LDA predicts that As2 Pb1 S2 Te2 (space group R-3m) has an average volume per atom of 25 Å3/atom.

PET-OMat-S (machine-learned potential) predicts that orthorhombic perovskite BaTiO₃ has an average volume per atom of 14 Å3/atom. Experimentally, it has a volume of 12.87 Å³/atom (diffraction).

rev-vdW-DF2 predicts that Re1 S4 Ta1 (space group P-6m2) has an average volume per atom of 18 Å3/atom.

SevenNet-l3i5 (machine-learned potential) predicts that Ba2 Fe1 I6 (space group Fm-3m) has an average volume per atom of 38 Å3/atom.